First-principles data

With PBE0@PBE, we obtain for a sheet of PbSnO2 (space group P4/nmm) (2 layers) a calculated VBM–CBM gap of 3.20 eV.

Calculations on a neutral nitrogen vacancy (next to 4 Al and 2 Ga) in ordered Al0.75Ga0.25N (space group Pm-3m) (cell size N_atoms = 32) with PBE+D3(BJ) yield a calculated widest gap in the density of states around EF of 1.730 eV and a calculated electronic gap between occupied and empty levels of 0.000 eV. In the lab, Al0.75Ga0.25N (alloy, wurtzite, P63mc) shows a band gap of 5.25 eV (film, 300 K, deep-UV photoluminescence).

With PET-OMat-S (machine-learned potential), we obtain for the Ca3Au(0 1 0) surface (space group Pnma) (9.7 Å slab) a specific surface energy of 0.38 J/m².

Calculations on BaLi2GeSe4 (space group I-42m) with HSE06 yield a calculated VBM–CBM gap of 2.19 eV. As measured, BaLi2GeSe4 (I-42m) has a band gap of 2.4 eV (tetragonal).

With r2SCAN, we obtain for the TaRu3(1 1 1) surface (space group Pm-3m) (4.5 Å slab) a density of states within about 0.2 eV of the Fermi energy of 1.095 states/eV per atom.

Calculations on inverse Heusler Mn2CoAl (space group F-43m) with PBE+D2 (remark: doubtful) yield a magnetization M of 0.50 μB per atom. When Mn2CoAl (F-43m) is measured, the saturation moment per atom is 0.4875 μB (polycrystal, 5 K, SQUID).

Calculations on the (010) surface of příbramite (CuSbSe2) (space group Pnma) (6.1 Å film) with r2SCAN yield a CBM depth below vacuum of 4.22 eV. When CuSbSe2 (Pnma) is measured, the electron affinity is 3.84 eV (hydrazine solution-processed film, from valence band edge plus gap).

Calculations on ordered Sb2S0.5Se0.5Te2 (space group Pm) with HSE06@PBE yield a calculated VBM–CBM gap of 0.57 eV.

Calculations on the ordered Na0.5Li0.5GaTe2(1 0 0) surface (space group I-4) (10.1 Å slab) with r2SCAN yield an ionization potential of 5.45 eV.

With PBE, we obtain for TiVO4 (space group I-4m2) an a of 3.767 Å, a c lattice constant of 9.566 Å, a volumetric mass density of 3.984 g/cm^3, a mean nearest-neighbor separation of 1.927 Å and a shortest interatomic distance of 1.919 Å.

Calculations on Cd12S10TeSe (space group P1) with BLYP+D3 yield a ΔHf of -0.83 eV per atom.

Calculations on a neutral titanium self-interstitial in ordered PbZr0.5Ti0.5O3 (space group Pm) (relative to the pure elements, supercell of 30 atoms) with r2SCAN yield a defect formation energy of 1.68 eV.

Calculations on a neutral tin vacancy (site 3 of 4) in ordered Sn0.8Ge0.2Se0.2Te0.8 (space group Cm) (relative to the pure elements, supercell of 30 atoms) with revPBE (remark: doubtful: it includes the strain energy of another functional's geometry) yield a defect formation energy of 0.21 eV.

With PBE, we obtain for Hf5Zr2N7 (space group R-3m) a density of states within about 0.4 eV of the Fermi energy of 0.319 states/eV per atom.

With PBEsol, we obtain for the CdHg4ZnSe6(0 1 0) surface (space group Cm) (6.4 Å slab) an ionization potential of 5.45 eV.

Calculations on a neutral molybdenum vacancy (site 2 of 2) in SnMoS2Se2 (space group P3m1) (relative to the pure elements, supercell of 36 atoms) with rSCAN (remark: doubtful: it includes the strain energy of another functional's geometry) yield a defect formation energy of 4.77 eV.

With PET-OMat-S+D3(BJ) (machine-learned potential), we obtain for a neutral carbon vacancy in Ga2CS (space group Cm) (biaxially strained by +3.6% in the (10-10) plane (ordered-cell indices), supercell of 32 atoms, chemical potentials of the pure elements) a defect formation energy of 0.39 eV.

With HSE06@PBE, we obtain for the LuAgSe2(0 0 1) surface (space group P2_12_12_1) (6.7 Å slab) a CBM depth below vacuum of 3.48 eV.

Calculations on the (110) surface of Fe5Co4Ni (space group P4/mmm) (5.9 Å film) with r2SCAN yield a maximum site-projected spin moment of 3.162 μ_B.

With PBEsol+D3(BJ), we obtain for otavite (CdCO3) (space group R-3c) a hole eff. mass (directional harmonic avg.) of 1.619 m₀.

With HSE06, we obtain for ordered Hf0.25Zr0.25Ti0.5O2 (space group C222) a calculated VBM–CBM gap of 3.70 eV.

Calculations on a (111) slab of MgZr3 (thickness ≈ 10 Å, Ti substituted for the outermost Mg) with PBEsol yield a vacuum work function of 4.28 eV.

Calculations on a sheet of In6Se5S (space group Cm) (1 layer) with SevenNet-0+D3(BJ) (machine-learned potential) yield a ΔHf of -0.46 eV per atom.

Calculations on the AuAlTe2(11-20) surface (space group P3m1) (6.6 Å slab) with LDA yield a CBM depth below vacuum of 4.65 eV.

Calculations on the (110) surface of Ti2MnCo (space group P4/mmm) (4.2 Å film) with PBEsol (remark: doubtful) yield a vacuum work function of 4.26 eV.

With PET-OMAD-S+D3(BJ) (machine-learned potential), we obtain for a free-standing 2D crystal of Bi2Te3 (space group R-3m) (3 layers thick) a cleaving energy of 0.71 J/m².

With PBEsol, we obtain for the RuIr(1 1 0) surface (space group P4/mmm) (7.6 Å slab) a vacuum work function of 5.36 eV.

Calculations on VTaC2 (space group P4/mmm) with SevenNet-0 (machine-learned potential) yield a c44 of 73.76 GPa, a Poisson's ratio νH in the Hill approximation of 0.354, a polycrystalline P-wave velocity of 6.726 km s⁻¹, a transverse acoustic velocity vT in polycrystalline form of 3.195 km s⁻¹ and a Debye temperature from elastic constants of 492.9 K.

Calculations on a free-standing 2D crystal of Hf3S4Se2 with BLYP yield a calculated widest gap in the density of states around EF of 0.965 eV and a calculated electronic gap between occupied and empty levels of 0.965 eV.

Calculations on Sr2ZrNbO6 (space group Fm-3m) with MACE-MPA-0 (machine-learned potential) yield a ΔHf of -3.12 eV per atom.

Calculations on cobalt at the iron position in FeNbSe4 (space group P-6m2) (1 out of 4) with SevenNet-l3i5 (machine-learned potential) (remark: doubtful: it includes the strain energy of another functional's geometry) yield a substitution energy of 0.03 eV.

With SevenNet-0+D3(BJ) (machine-learned potential), we obtain for Te substituting for P in Al2AsP (space group P-4m2) (1 in 8) a substitution energy of 0.61 eV.